First-principles data

| Compound | Symmetry | System | Functional | Result | measured |
|---|---|---|---|---|---|
| Zn4InHg3Al4 | No. 107 | - | optPBE-vdW | energy of mixing ΔE_mix (reference states: ZnInAl and ZnHgAl, both in space group P4/nmm) 1.454 meV atom⁻¹ | - |
| Ba3V2O8 | No. 166 | +1.5% uniaxial deformation along [1-100], cell otherwise fixed | HSE06 | calculated band gap 5.36 eV | unstrained Ba3V2O8 (R-3m): band gap 3.8 eV (powder, diffuse reflectance) |
| InGaAl2SbAs3 | No. 8 | - | MACE-MPA-0 (machine-learned potential) | mean atomic volume 21.1 Å³/atom | - |
| InGaSe3 | No. 194 | - | LDA | enthalpy of formation -0.36 eV atom⁻¹ | - |